Computed values

Task: estimate the r²SCAN result for Na2CdGeTe2Se2 in C2.
Answer: average nearest-neighbor distance at the 4-coordinate Na site 3.093 angstrom

Task: estimate the HSE06 result for ordered In0.2Al0.8P0.6As0.4 in Imm2 ((001) in-plane biaxial strain of -2.4%).
Answer: lowest q = 0 optical phonon frequency ν_opt (minus sign if imaginary) 65.71 cm^-1

Q: What does GGA-PBEsol give for Nb5Pd in Cmmm?
A: The incompressibility is 193 GPa.

Task: estimate the LDA result for AgIn2AsS2 in I-4m2 (remark: without LO-TO splitting).
Answer: highest optical phonon frequency at Γ 300 cm^-1

Q: What does HSEsol give for Y2Hf2Ru3Ir in I4mm?
A: The computed E_g is 0.00 eV.

Q: What does GGA-PBEsol give for ordered Al0.5Sc0.5N in C2/m (remark: doubtful)?
A: The orientationally averaged electronic relative permittivity ε_r,∞ is 8.255 and the long-wavelength index of refraction (isotropic average) is 2.873.

Q: What does revTPSS give for VTa3Nb2C6 in P3m1 (in the HfTa3Nb2C6 lattice)?
A: The near-Fermi-level density of states (DOS, window half-width ≈ 0.4 eV) is 0.401 states/eV per atom.

Experiment gives Ba2CaMoO6 (Fm-3m) a volume of 14.71 Å³/atom (diffraction).
Q: What does SevenNet-0+D3(BJ) (machine-learned potential) give for Ba2CaMoO6 in C2/m?
A: The average volume per atom is 15.0 A^3/atom.

Task: estimate the GGA-PBEsol result for Cd4SnSe5 in I4/mmm.
Answer: average volume per atom 23.0 A^3/atom

Task: estimate the GGA-PBEsol result for RaMg2TeS2 in Immm.
Answer: formation energy from the elements -1.44 eV/atom

Q: What does HSE06+D3(BJ) give for AsP3O4F4 in P1 (remark: doubtful: it relaxed to a cell whose proportions differ from the given one's by over 8%)?
A: The formation energy from the elements is -1.88 eV/atom.

Q: What does HSE06 give for SrMgZnGa2 in I-4m2 (at a pressure of 3 GPa) (remark: without LO-TO splitting)?
A: The highest optical phonon frequency at Γ is 260 cm^-1.

Task: estimate the HSE06 result for WCu2Ni in Pmmm.
Answer: near-Fermi-level density of states (DOS, window half-width ≈ 0.2 eV) 0.462 states/eV per atom, arithmetic mean of the Voigt and Reuss shear moduli 46.11 GPa, modulus of elasticity (Hill average) 128.4 GPa, isotropic Poisson ratio (VRH) 0.393, polycrystalline P-wave velocity 4.609 km s⁻¹ and polycrystalline transverse sound velocity 1.939 km s⁻¹

Task: estimate the PET-OMAD-S (machine-learned potential) result for LiBiTe2 in R-3m.
Answer: lowest q = 0 optical phonon frequency ν_opt (minus sign if imaginary) 59.77 cm^-1

Q: What does LDA give for Hf2SiO in P63/mmc?
A: The formation energy from the elements is -1.65 eV/atom.

Task: estimate the PET-OMAD-S (machine-learned potential) result for ordered Cd0.8Zn0.2Se in I-4m2.
Answer: arithmetic mean of the Voigt and Reuss shear moduli 16.75 GPa, modulus of elasticity (Hill average) 45.49 GPa, elastic stiffness c11 80.10 GPa, elastic stiffness c12 31.82 GPa, elastic stiffness c13 47.23 GPa and elastic stiffness c33 67.86 GPa

Q: What does PET-MAD-S 1.6 (machine-learned potential) give for WIr3O8 in R-3?
A: The arithmetic mean of the Voigt and Reuss shear moduli is 151.1 GPa, the modulus of elasticity (Hill average) is 379.7 GPa, the elastic stiffness c11 is 493.4 GPa, the elastic stiffness c12 is 129.0 GPa, the elastic stiffness c13 is 177.9 GPa and the elastic stiffness c33 is 390.1 GPa.

Experiment gives CuCrO2 (R-3m) at ambient pressure a band gap of 3.2 eV.
Task: estimate the LDA result for CuCrO2 in Cmcm (at a pressure of 6 GPa).
Answer: computed E_g 0.96 eV

Q: What does r²SCAN give for ordered Ba0.5Ca0.5Ga2O4 in Imm2 (at a pressure of 15 GPa)?
A: The distance from Ba to its farthest first-shell neighbor is 2.866 angstrom and the volumetric strain is -11.43 %.

Task: estimate the LDA result for LiLuPtSn in F-43m.
Answer: formation energy from the elements -0.98 eV/atom

As measured, Ba3P2 (phase not stated) has a formation enthalpy of -1.023 eV/atom (298 K).
Q: What does LDA give for Ba3P2 in P-3m1?
A: The formation energy from the elements is -1.02 eV/atom.

Q: What does mBEEF give for Pt5In in P-62m (under biaxial strain of +1.6% in the (0001) plane, other dimensions fixed)?
A: The near-Fermi-level density of states (DOS, window half-width ≈ 0.2 eV) is 1.104 states/eV per atom, the elastic strain energy is 11.93 meV per atom and the average in-plane stress (tensile positive) is 7.284 GPa.

Q: What does HSE03 give for NbIrCuPt in Pmmm?
A: The average volume per atom is 14.6 A^3/atom.

Q: What does GGA-PBEsol give for Mg4TaNbN6 in Cm?
A: The average volume per atom is 13.1 A^3/atom.

Q: What does PET-OMat-S (machine-learned potential) give for Sr5MgS6 in C2/m (+2.4% [010] uniaxial strain)?
A: The lowest q = 0 optical phonon frequency ν_opt (minus sign if imaginary) is 56.52 cm^-1.

Q: What does r²SCAN+rVV10 give for boehmite (HAlO2) in Cmc21?
A: The computed E_g is 6.15 eV.

Q: What does PBEsol+D3(BJ) give for CdSb2S4 in C2/m?
A: The computed E_g is 1.11 eV.

Task: estimate the r²SCAN result for Cs2LiAlCl6 in Fm-3m (at a pressure of 1 GPa).
Answer: unit-cell parameter a 9.976 angstrom, ρ 3.429 g/cm3 and mean nearest-neighbor separation 2.613 angstrom

Task: estimate the GGA-PBEsol result for Zr3CoZn2 in P4/mmm (remark: not the ground state; doubtful).
Answer: formation energy from the elements -0.29 eV/atom

Q: What does GGA-PBEsol give for CrWCl4F2 in P-1?
A: The ρ is 4.417 g/cm3, the mean nearest-neighbor separation is 2.162 angstrom, the unit-cell parameter a is 5.772 angstrom, the b is 5.813 angstrom, the cell length c is 6.056 angstrom and the average distance between F and its 2 nearest neighbours is 1.972 angstrom.

Q: What does GGA-PBEsol give for Ag2CaPbBr6 in R3 (in the Na2CaPbBr6 lattice) (remark: without LO-TO splitting)?
A: The highest optical phonon frequency at Γ is 160 cm^-1.

Q: What does TM give for KAsO3 in R-3?
A: The formation energy from the elements is -1.58 eV/atom.